Computed values

orthorhombic ZnNa2GeO4 (C2221)
functional: PBEsol
a: 7.661 Å
lattice parameter b: 7.703 Å
unit-cell parameter c: 7.325 Å
calculated density: 3.810 g/cc
mean NN distance: 1.916 Å
smallest interatomic separation: 1.763 Å

gamma-MoC(11-20) (P-6m2), slab thickness = 7.3 Å
functional: r2SCAN
density of electronic states g(E) within roughly 0.2 eV on either side of the Fermi level: 0.422 states/eV per atom

Li2Zn2AsP (P-4m2)
functional: r2SCAN
maximum zone-centre vibrational frequency of the computational cell: 403.0 1/cm
mixing enthalpy with respect to F-43m LiZnP and F-43m LiZnAs: 4.713 meV/atom

tetragonal AgI
functional: PBE+D4
theoretical bandgap: 1.24 eV
expt.: AgI (P63mc): band gap 2.8 eV

anatase-type ZrO2(001), slab thickness = 5.3 Å
functional: optB88-vdW
ionisation energy: 5.85 eV

rhombohedral Al2Ru4NbTi (R-3m), Nb(Al) (q = 0) defect, 32-atom simulation cell
functional: r2SCAN+SOC
remark: doubtful
density of electronic states g(E) within roughly 0.4 eV on either side of the Fermi level: 0.277 states/eV per atom

tetragonal CoIrSi4(101) (P4/mmm), slab thickness = 12.8 Å
functional: PBE
density of electronic states g(E) within roughly 0.2 eV on either side of the Fermi level: 0.347 states/eV per atom

tetragonal TlKI2(110) (P4/mmm), slab thickness = 9.2 Å
functional: PBE
EA: 2.82 eV

β-Ge3N4 (P63/m), (0001) surface, 6.2 Å film
functional: PBE
mean NN distance: 1.811 Å
height difference between the highest and lowest nuclei in the film: 5.330 Å
smallest interatomic separation: 1.761 Å

Heusler Ru2TiSn (Fm-3m), (110) surface, 4.4 Å film
functional: r2SCAN
workfunction: 4.44 eV

monoclinic Cu3Se2 (Cm), O(i) (q = 0) defect, copper-rich, 30 atoms/cell
functional: r2SCAN
energy of formation: 0.06 eV

dhcp Al
functional: PBE
a: 2.854 Å
unit-cell parameter c: 9.381 Å
calculated density: 2.709 g/cc
mean NN distance: 2.854 Å
smallest interatomic separation: 2.854 Å
expt.: Al (cubic, Fm-3m): density 2.7 g/cm³ (293 K)

monoclinic MoAs2(100) (C2/m), slab thickness = 15.8 Å
functional: PBE
theoretical bandgap: 0.00 eV
expt.: bulk MoAs2 (C2/m): band gap 0 eV (a metal, no gap)

tetragonal TaK2Cl6 (I4/mmm)
functional: MS2
remark: doubtful: the average over energy may be far from the value at the Fermi level itself, and can even change the other way
density of electronic states g(E) within roughly 0.4 eV on either side of the Fermi level: 0.532 states/eV per atom

orthorhombic Al2GaSb3(100) (Imm2), slab thickness = 4.4 Å
functional: PBEsol
ionisation energy: 5.05 eV

sodalite-type Al6Ca4O13, N(O) defect (3-fold site), x_N = 3.85%
functional: PBEsol
a: 8.805 Å
average distance from the impurity site to the 2 nearest atoms: 1.861 Å
relative change in mean atomic volume: 0.392 %